Q: What does r2SCAN meta-GGA give for TiNb2CN2 (No. 107) (+1.6% uniaxial strain along [001])?
A: The density of states within about 0.2 eV of the Fermi level is 0.375 states/eV per atom.

Q: What does DFT (PBE) give for LaLuO2S (No. 156) (+1.5% biaxial strain in the (0001) plane, other dimensions held) (remark: without LO-TO splitting)?
A: The top optical phonon is 674 cm⁻¹.

Task: estimate the HSE06@PBE result for CsP4F13 (I-4) (-2.25% uniaxial strain along [001], other dimensions held).
Answer: calculated smallest direct gap 6.386 eV

Task: estimate the r2SCAN meta-GGA result for InBi (No. 129).
Answer: volume 31 Å³ per atom
Measurements on InBi (P4/nmm) find a volume of 29.88 Å³/atom (diffraction).

Task: estimate the SCAN result for TaAg (No. 129).
Answer: volume 17 Å³ per atom

Task: estimate the DFT (PBEsol) result for MgO (No. 225) (+2% uniaxial strain along [111]).
Answer: mean electron mass 0.34 electron masses

Task: estimate the PET-OMAD-S (machine-learned potential) result for GeSi3C4 (No. 160) (at 10 GPa).
Answer: volume 11 Å³ per atom

Task: estimate the DFT-LDA result for TiF2Br2 (Cmmm) (+2% biaxial strain in the (010) plane, other dimensions held).
Answer: energy relative to the unstrained cell 9.712 meV/atom and mean in-plane stress, positive in tension 3.200 GPa

Q: What does DFT (PBE) give for Sr2IrO4 (I4/mmm) (on the lattice of Sr2HfO4)?
A: The mean distance to the nearest neighbour is 2.185 Å and the mean distance from the Ir site to its 6 nearest neighbours is 2.064 Å.

Q: What does PBEsol+U give for FePI (Pmn21)?
A: The hole mass (harmonic mean over directions) is 0.458 m_e, the shear modulus (Hill average) is 72.94 GPa, the Young's modulus (Hill average) is 173.9 GPa, the Poisson's ratio (Hill average) is 0.192 and the longitudinal speed of sound in a polycrystal is 5.321 km/s.

Task: estimate the PBE+D3(BJ) result for β-BiI (+4.5% biaxial strain in the (001) plane).
Answer: longest distance from Bi to its first shell of neighbours 3.155 Å and strain normal to the (001) plane -2.888 %

Task: estimate the CHGNet 0.3.0 (machine-learned potential) result for ZrSi3O8 (No. 115) (at 12 GPa).
Answer: volume 10 Å³ per atom

Q: What does DFT (PBEsol) give for MgZnGa4O8 (No. 216)?
A: The calculated band gap is 2.8 eV.
Experimentally, Zn0.5Mg0.5Ga2O4 (alloy, spinel, Fd-3m) has a band gap of 4.75 eV (single crystal).

Task: estimate the DFT (PBE) result for In2Al2As2SbP (Pm) (-1% biaxial strain in the (100) plane).
Answer: lattice constant a 6.072 Å, lattice constant b 4.208 Å, lattice constant c 8.425 Å, density 4.522 g/cm³, mean distance to the nearest neighbour 2.516 Å and shortest distance from P to its first shell of neighbours 2.407 Å

Q: What does rev-vdW-DF2 give for GeSc4Te7 (No. 164) (-0.8% biaxial strain in the (0001) plane)?
A: The lattice constant a is 4.095 Å, the lattice constant c is 23.85 Å, the density is 5.493 g/cm³, the mean distance to the nearest neighbour is 2.880 Å, the shortest distance from Te to its first shell of neighbours is 2.830 Å and the longest distance from Te to its first shell of neighbours is 3.043 Å.

Q: What does MACE-MPA-0 (machine-learned potential) give for Ag6Al5InO12 (P-31m)?
A: The energy of formation is -1.9 eV per atom.

Q: What does LAK give for Fe2O3 (R-3c)?
A: The net moment is 1.0 μB per atom.
As measured, Fe2O3 (γ, Fd-3m) has a saturation moment per atom of 0.48 μB (per Fe8/3O4 formula unit).

Q: What does SevenNet-l3i5 (machine-learned potential) give for CuFeV2O7 (No. 5)?
A: The lowest optical phonon at the zone centre (negative if imaginary) is -36.76 cm⁻¹.

Q: What does HSE06 hybrid DFT give for K2TaNbO6 (R3m) (+3% biaxial strain in the (0001) plane)?
A: The calculated band gap is 3.8 eV.
As measured, unstrained KTa0.5Nb0.5O3 (alloy) has a band gap of 3.6 eV.

Task: estimate the DFT (PBE) result for Ag2PbAsI (No. 156) (remark: without LO-TO splitting).
Answer: top optical phonon 179 cm⁻¹

Task: estimate the DFT-LDA result for BaPbRu2O6 (Imm2) (remark: doubtful: it includes the strain energy of another functional's geometry).
Answer: energy of formation -1.7 eV per atom

Q: What does GFN1-xTB (tight binding) give for a sheet of Mo2S3Se?
A: The mean electron mass is 0.55 electron masses.

Q: What does GW (G₀W₀@PBE) give for cubic perovskite LaAlO3?
A: The calculated smallest direct gap is 4.918 eV.
As measured, LaAlO3 (perovskite, R-3c) has a band gap of 5.6 eV.

Q: What does PBE+U give for NaLuNi6O8 (No. 1)?
A: The volume is 11 Å³ per atom.